Simulation summary

[rigid-ion Morse (force field)] MgSi2O5 [Cmcm] (remark: doubtful: it relaxed to a cell whose proportions differ from the given one's by over 8%): volume per atom = 10.1 Å³ per atom
[HISS] CuAgBa2 [R3m]: volume per atom = 40.6 Å³ per atom
[r2SCAN] Ga2Al2B3As7 [I-4m2]: volume per atom = 18.7 Å³ per atom
[PBEsol] Zn2La3Si [Cmmm]: volume per atom = 24.8 Å³ per atom
[PET-OMat-S (machine-learned potential)] PbCdSe2 [P-4m2]: volume per atom = 34.9 Å³ per atom
[HSE06] Ag2PS3 [Imm2]: volume per atom = 21.7 Å³ per atom; vs lab value: Ag2PS3 (P212121): volume 20.21 Å³/atom (diffraction)
[rev-vdW-DF2] WNi3 [Pm-3n]: volume per atom = 11.9 Å³ per atom
[PBEsol] Ru4ZrMg [F-43m], (001)-plane biaxial strain: +2%: volume per atom = 15.9 Å³ per atom
[MS0] Zn3BaSi [I4mm]: volume per atom = 21.0 Å³ per atom
[HSE06] Rh4TiHf3P4 [P-43m]: volume per atom = 16.8 Å³ per atom
[Tersoff (force field)] SiC [Pnnm], at 9 GPa: volume per atom = 10.0 Å³ per atom; vs lab value: SiC (24-layer polytype, R3m) at ambient pressure: volume 10.37 Å³/atom (diffraction)
[MACE-MPA-0 (machine-learned potential)] TiBaSe3 [P4mm]: volume per atom = 26.6 Å³ per atom